Simulation summary

Ta4Nb5 (space group P-3m1, no. 164), (10-10) surface, film thickness 12.0 Å by hybrid DFT (HSE06) => density of states within about 0.2 eV of the Fermi energy 1.026 states/eV per atom
KH2N (space group P21212), (010) surface, 10.5 Å film by hybrid DFT (HSE06) => electron affinity (EA) 0.85 eV
Ti2Cu3Al (space group Cmmm, no. 65) by EAM (force field) (remark: doubtful: it relaxed to a cell whose proportions differ from the given one's by over 8%) => average volume per atom 14.7 A^3/atom
stannite copper cadmium tin sulfide, Pd_Cu, 1-in-8 replacement by PET-OMat-S (machine-learned potential) => substitution energy E_sub 0.79 eV
tungsten(VI) oxide (WO3) (space group P-421m, no. 113), Pd_W, 1-in-8 replacement by DFT (r2SCAN) => M_tot per cell 2 μ_B, highest spin magnetic moment among all atomic sites 0.786 μ_B
Ba3In4Ge2 (space group C2/m, no. 12) by DFT (PBEsol) => Θ_D (elastic) 184.8 K
Sc3Pd2 (space group P4/mmm, no. 123) by SevenNet-0 (machine-learned potential) => average volume per atom 19.5 A^3/atom
Mg3Y2Si3N8 (space group Pm, no. 6), Al_Si (site 2 of 2), 1-in-6 replacement by DFT (r2SCAN) => M_tot per cell 1 μ_B, highest spin magnetic moment among all atomic sites 0.298 μ_B
barium triselenide (BaSe3) (space group Pc, no. 7), Bi_Se (site 3 of 3), 1-in-24 replacement by hybrid DFT (HSE06) => calculated largest energy gap near the Fermi level 0.846 eV, calculated energy gap between occupied and unoccupied states 0.000 eV; vs measured: undoped BaSe3 (P-421m): band gap 1.6 eV (powder, optical absorption edge)
scandium oxybromide (ScOBr), Ti_Sc in a sheet, 1-in-8 replacement by DFT (r2SCAN) => M_tot per cell 1 μ_B, highest spin magnetic moment among all atomic sites 0.746 μ_B
ordered Sn0.25Ge0.75 (space group Pmm2, no. 25), (110) surface, 10.6 Å slab, dangling bonds saturated with H by hybrid DFT (HSE06) => ionization energy 4.81 eV
Sc3CuAl2 (space group P4/mmm, no. 123) by PET-OMat-S (machine-learned potential) => Voigt–Reuss–Hill shear modulus 44.64 GPa, VRH Young's modulus 112.8 GPa, elastic stiffness c11 115.2 GPa, elastic stiffness c12 54.19 GPa, elastic stiffness c13 68.71 GPa, elastic stiffness c33 99.45 GPa
K4Cu2SbBi (space group Amm2, no. 38) by DD-r²SCANH => calculated E_g 1.73 eV
BAl3Sb2As2 (space group Cmm2, no. 35) by DFT (PBEsol) => average volume per atom 23.2 A^3/atom
Hf4Mn (space group I4/m) by DFT (r2SCAN) => a 7.805 Å, unit cell dimension c 3.231 Å, density ρ 12.97 g/cm^3, avg. NN distance r_NN 2.716 Å, shortest interatomic contact 2.716 Å
FePdSb4 (space group P21/c), (010) surface, 6.4 Å film by TM => calculated E_g 0.00 eV
palladium diselenide (PdSe2) (space group Pa-3, no. 205), Be_Pd, 1-in-8 replacement by hybrid DFT (HSE06) => calculated energy gap between occupied and unoccupied states 0.000 eV
IrRh2 (space group I41/amd, no. 141), (001) surface, film thickness 22.8 Å by TM => density of states within about 0.2 eV of the Fermi energy 1.320 states/eV per atom
SrMnF5 (space group C2/c, no. 15) by DFT (PBEsol) (remark: not the ground state) => calculated largest energy gap near the Fermi level 0.622 eV, calculated energy gap between occupied and unoccupied states 0.216 eV
Cu2GaAlO4 (space group Pmma), neutral F interstitial, 32-atom cell by DFT (r2SCAN) => maximum displacement of a host atom from its unrelaxed position 0.259 Å
Co3Zn (space group P4/mmm), (110) surface, 5.3 Å film by DFT (r2SCAN) => net magnetic moment μ 1.30 μB per atom
Ag4BiSb (space group F-43m, no. 216) by DFT (r2SCAN) (remark: doubtful) => density of states within about 0.4 eV of the Fermi energy 0.402 states/eV per atom
Fe4PtPd3 (space group Pmma, no. 51), Pt_Pd^{0} (site 3 of 3), calculated in a cell of 32 atoms by DFT (r2SCAN) => density of states within about 0.4 eV of the Fermi energy 0.672 states/eV per atom, spin polarisation near the Fermi level -62.27 %, M_tot per cell 55.89 μ_B, highest spin magnetic moment among all atomic sites 3.309 μ_B
SrAu2Ga2Sn (space group P-3m1), (11-20) surface, 9.0 Å film by DFT (PBEsol) => surface energy σ 0.70 J m-2